First-principles data

With optB88-vdW, we obtain for WGe2 in I4/mmm (+3.6% biaxial strain in the (001) plane) a theoretical band gap of 0.00 eV.

Measurements on SnO (P4/nmm) find a band gap of 0.7 eV. Calculations on SnO in P-62m with TASK yield a theoretical band gap of 0.00 eV.